Computed values

Crystal  Symmetry  Case  Theory  Remark  Volume [Å³/atom]  measured
Cu2SeBr2  Pmmm, no. 47  under an applied pressure of 4 GPa  rev-vdW-DF2  doubtful: it relaxed to a cell whose proportions differ from the given one's by over 8%  22.2  -
CsCl-type CoFe  -  -  DFT-PBE  -  11.5  volume = 11.66 Å³/atom (diffraction)
MgZn6Se7  R3m, no. 160  +1.6% equibiaxial strain in (0001)  PET-MAD-S 1.6+D3(BJ) (machine-learned potential)  -  23.3  -
MoTiSi2  P-6m2, no. 187  -  DFT-PBE  -  15.0  -
Nb3MoS7Se  P3m1, no. 156  -  r2SCAN+D3(BJ)  -  19.4  -
wurtzite AlSb  P63mc  -  DFT-PBE  -  30.1  AlSb (F-43m): volume = 28.86 Å³/atom (diffraction)
SiGeC14  Imm2, no. 44  -1.5% equibiaxial strain in (001)  PET-OMAD-S (machine-learned potential)  -  6.8  -
SnGeSe2  P4mm, no. 99  -  rVV10  -  27.4  -
Pb3HfZr2O9  Cmmm, no. 65  -  DFT-PBEsol  -  14.1  -
BiFeO2F2  C2/c, no. 15  -  PBE+U  -  14.5  -
RbNaCuBr4  I-4m2, no. 119  -  PET-OMat-S (machine-learned potential)  -  38.2  -
Hg2ZnTe3  C2  +0.5% uniaxial strain along [100]  DFT-PBE  -  31.8  -
Ga2SeS  R3m, no. 160  -  PBE+D3(BJ)  -  23.2  -
Mn2CoNi  Pmmm  +2.25% biaxial strain in the (100) plane  MEAM (force field)  -  11.8  -
Pd2Ni2GeSi3  Pm, no. 6  +0.75% equibiaxial strain in (001)  DFT-PBEsol  -  13.6  -
Li2CuCl3  P-3m1, no. 164  under an applied pressure of 9 GPa  DFT-PBEsol  -  13.9  -